Calculated properties

1. Cd4SSe3 (#160), -1% isotropic strain within the (0001) plane: PET-OMat-S (machine-learned potential) (remark: without LO-TO splitting) highest phonon wavenumber at q = 0 (without LO–TO splitting) 260 cm-1
2. LaAuZn2Ge (#107): PET-OMat-S (machine-learned potential) enthalpy of formation -0.60 eV/atom
3. Zn4SSe3 (#47): HSE06 (remark: without LO-TO splitting) highest phonon wavenumber at q = 0 (without LO–TO splitting) 221 cm-1
4. ZrAu (#129): r²SCAN near-Fermi-level density of states (DOS, window half-width ≈ 0.2 eV) 0.509 states/eV per atom, mean Fermi speed 5.151 10⁵ m/s, arithmetic mean of the Voigt and Reuss shear moduli 60.58 GPa, Hill-averaged Young's modulus 158.4 GPa, second-order elastic constant C11 188.5 GPa, second-order elastic constant C12 110.8 GPa
5. BaSrPt2As2 (#164): GGA-PBEsol second-order elastic constant C33 91.87 GPa, second-order elastic constant C44 28.92 GPa, intraband plasma frequency ωp (isotropic average) 4.521 eV, intraband plasma energy for polarisation parallel to the basal plane 5.436 eV, Drude plasma energy ħω_p along the c axis 1.494 eV, (ρλ)_avg over directions 14.35 10⁻¹⁶ Ω m²
6. SrYPt2Ga2 (#164): r2SCAN+SOC enthalpy of formation -1.04 eV/atom
7. Y2ZrScSn4 (Cm): PET-MAD-S 1.6 (machine-learned potential) B0 76 GPa
8. MoPtNi2 (#119): HSE06 minimum optical phonon frequency ω_min at the Γ point (imaginary modes negative) 161.4 cm-1
9. In2SnS (#122), +2.25% uniaxial deformation along [110], cell otherwise fixed: PET-OMat-S (machine-learned potential) (remark: without LO-TO splitting) highest phonon wavenumber at q = 0 (without LO–TO splitting) 200 cm-1
10. Nb4Mn (I4/m), +2% biaxial strain in the (001) plane: GGA-PBEsol minimum optical phonon frequency ω_min at the Γ point (imaginary modes negative) 152.0 cm-1
11. Au3Cu2 (#71): MVS near-Fermi-level density of states (DOS, window half-width ≈ 0.2 eV) 0.251 states/eV per atom
12. YNiBi (#194): HSE06 (remark: doubtful: the k-mesh, or the interpolation on it, may be too coarse) near-Fermi-level density of states (DOS, window half-width ≈ 0.2 eV) 0.350 states/eV per atom
13. Lu4O4HF3 (#6): GGA-PBEsol arithmetic mean of the Voigt and Reuss shear moduli 64.85 GPa, Hill-averaged Young's modulus 169.4 GPa, maximum phonon frequency at Γ (simulation cell) 1004 cm-1, mixing enthalpy with respect to R-3m LuOH and R-3m LuOF 7.468 meV atom⁻¹, Poisson's ratio (Voigt–Reuss–Hill average) 0.306, polycrystalline longitudinal elastic wave velocity vl 4.979 km s⁻¹
14. CaSnSSe (#25): TASK orientationally averaged effective hole mass (harmonic average) 0.106 m_0
15. Sn7Sb (#121): PET-OMAD-S (machine-learned potential) enthalpy of formation -0.02 eV/atom
16. scheelite zirconium germanate, 10 GPa: GGA-PBEsol arithmetic mean of the Voigt and Reuss shear moduli 99.23 GPa, Hill-averaged Young's modulus 264.9 GPa, second-order elastic constant C11 459.1 GPa, second-order elastic constant C12 209.3 GPa, second-order elastic constant C13 171.0 GPa
17. sodium azide (NaN3) (#140): GGA-PBEsol B0 32 GPa; vs expt.: NaN3 (C2/m): bulk modulus = 17.56 GPa (equation of state)
18. Zn5S2Se3 (#44), uniaxial strain ∥ [010]: -2.4%: r²SCAN minimum optical phonon frequency ω_min at the Γ point (imaginary modes negative) 53.65 cm-1, ⟨ε∞⟩ 6.016, mean long-wavelength refractive index 2.453
19. Ba2CaTaSe6 (#12): OFR2 near-Fermi-level density of states (DOS, window half-width ≈ 0.2 eV) 0.401 states/eV per atom
20. Al2SiO5 (Pnnm): GGA-PBEsol static εr 7.2; vs expt.: static permittivity = 8.28 (measured on mineral powder)
21. ferric oxide (Fe2O3) (#167): vdW-DF2 enthalpy of formation -1.55 eV/atom; vs expt.: formation enthalpy = -823 kJ/mol, or -1.71 eV/atom (298 K)
22. W6MoRh (#65): PET-MAD-S 1.6 (machine-learned potential) (remark: without LO-TO splitting) highest phonon wavenumber at q = 0 (without LO–TO splitting) 230 cm-1
23. Zn2GeSiN4 (#82): LDA computed bandgap energy 2.80 eV
24. TiFeIrIn (#216): HSE06 Poisson's ratio (Voigt–Reuss–Hill average) 0.261, polycrystalline longitudinal elastic wave velocity vl 5.627 km s⁻¹, isotropic aggregate VS 3.198 km s⁻¹, Debye temperature derived from elastic moduli 432.1 K
25. CdI2-type silicon disulfide (#164), (0001)-plane biaxial strain: +3%, cell clamped out of plane: LDA strain energy Es 23.46 meV atom⁻¹, mean biaxial stress (tension positive) 6.695 GPa
26. silicon carbide (SiC) (#65), 4 GPa: r2SCAN+D3(BJ) unit-cell edge length a 3.699 Å, unit-cell parameter b 9.591 Å, unit-cell edge length c 3.119 Å, D_calc 2.407 g/cm^3, average distance from each atom to its closest neighbor 1.611 Å, shortest center-to-vertex distance in the C coordination polyhedron 1.366 Å; vs expt.: SiC (alpha, wurtzite, P63mc) at ambient pressure: density = 3.21 g/cm³ (300 K)
27. Sr2CrNbO6 (C2/m), +3% uniaxial strain along [010], other dimensions held: r²SCAN (remark: not the ground state; without LO-TO splitting) highest phonon wavenumber at q = 0 (without LO–TO splitting) 802 cm-1
28. dehydroxylated pyrophyllite (Al2Si4O11), uniaxial strain ∥ [010]: -1.5%: DD-r2SCANH computed bandgap energy 8.79 eV
29. zinc-blende BeS (F-43m), +2% uniaxial strain along [110]: r2SCAN+D3(BJ) volume per atom 14.5 A^3/atom
30. Ge3Se4O2 (#1), -1.2% isotropic strain within the (010) plane: r²SCAN (remark: without LO-TO splitting) highest phonon wavenumber at q = 0 (without LO–TO splitting) 798 cm-1
31. In2GaAl2P5 (#160): GFN1-xTB (tight binding) B0 70 GPa
32. CuAgCdGeS3Se (#1): HSE06 volume per atom 22.4 A^3/atom